Simulation summary

revTPSS gives Hg₅SSeTe₃ [#160] (remark: doubtful: it includes the strain energy of another functional's geometry) a formation energy from the elements of -0.1 eV/atom. LDA predicts that ZnGeSe [#156] has a formation energy from the elements of -0.1 eV/atom. rSCAN predicts that BiRu₂BaP [#107] (remark: doubtful: it includes the strain energy of another functional's geometry) has a formation energy from the elements of -0.6 eV/atom. MACE-MPA-0 (machine-learned potential) gives In₄AuCuSr₂ [#38] a formation energy from the elements of -0.4 eV/atom. TPSS gives PtZr₃Hf₃Sb₂ [#189] (remark: doubtful: it includes the strain energy of another functional's geometry) a formation energy from the elements of -0.7 eV/atom. r2SCAN predicts that Co₂VY₂ [#71] has a formation energy from the elements of 0.0 eV/atom. rMS-RPBEl predicts that NiPdSi [#129] has a formation energy from the elements of -0.7 eV/atom. r²SCAN+rVV10 gives quaternary Heusler CrFeCoGe [F-43m] a formation energy from the elements of 0.0 eV/atom. PET-MAD-S 1.6 (machine-learned potential) gives Pb₃RuY₃Ge₂ [#189] a formation energy from the elements of -0.5 eV/atom. PBEsol gives Pt2NiAg3 [C2/m] a formation energy from the elements of 0.0 eV/atom. r2SCAN predicts that Al₄CoCr₃ [#123] has a formation energy from the elements of -0.2 eV/atom. SevenNet-0 (machine-learned potential) gives BaMgBi2 [I4/mmm] a formation energy from the elements of -0.7 eV/atom. optB86b-vdW gives nickel diselenide [#164] (remark: doubtful: it includes the strain energy of another functional's geometry) a formation energy from the elements of -0.3 eV/atom. Experiment gives NiSe2 (Pa-3) a formation enthalpy of -108.9 kJ/mol (298 K, quoted from Gmelin's Handbook of Inorganic Chemistry). vdW-DF3-opt1 gives In₃CuAg₄ [#156] (remark: doubtful: it includes the strain energy of another functional's geometry) a formation energy from the elements of 0.1 eV/atom. WC gives AgSc₂CSn [#123] a formation energy from the elements of -0.4 eV/atom. PBEsol predicts that Ti6CoPt [I4/mmm] has a formation energy from the elements of -0.4 eV/atom. SG4 gives InIr₇ [#225] a formation energy from the elements of 0.0 eV/atom. r²SCAN+D3(BJ) predicts that C4H6Se [C2/c] has a formation energy from the elements of 0.1 eV/atom. HSE06 predicts that Ba2Sc3GaO8 [P3] has a formation energy from the elements of -3.0 eV/atom. PBEsol gives YGe₃O₆H₃ [#160] a formation energy from the elements of -1.5 eV/atom. r2SCAN gives LaLi₂Si₂ [#123] a formation energy from the elements of -0.5 eV/atom. PET-OMat-S (machine-learned potential) predicts that PbSiCSn [#25] has a formation energy from the elements of 0.6 eV/atom. LDA gives In₆Te₂S [#12] (remark: doubtful: it includes the strain energy of another functional's geometry) a formation energy from the elements of -0.2 eV/atom. MACE-MPA-0 (machine-learned potential) gives In4GaSb5 [R-3m] a formation energy from the elements of 0.0 eV/atom. LDA gives MnFe [P6mm] (remark: doubtful: it includes the strain energy of another functional's geometry) a formation energy from the elements of 0.6 eV/atom. r2SCAN predicts that CuPS₃ [#12] (ordered C2/m structure with 43% unlike-atom pairs) (remark: doubtful: it includes the strain energy of another functional's geometry) has a formation energy from the elements of 0.0 eV/atom. PBEsol predicts that Zn₃PdBa [#221] has a formation energy from the elements of -0.3 eV/atom. PBEsol gives Y2ScGaN4 [C2/m] a formation energy from the elements of -1.4 eV/atom. PBEsol predicts that CdAg₂GeSe₃Te [#8] has a formation energy from the elements of -0.2 eV/atom. PBEsol gives Al6As5Sb [P3m1] a formation energy from the elements of -0.4 eV/atom. HSE06 gives Zn₁₂Mn [#204] (remark: doubtful: it includes the strain energy of another functional's geometry) a formation energy from the elements of 0.1 eV/atom. PBEsol+D3 gives Al₃N₂Sb [#71] (remark: doubtful: it includes the strain energy of another functional's geometry) a formation energy from the elements of -0.3 eV/atom.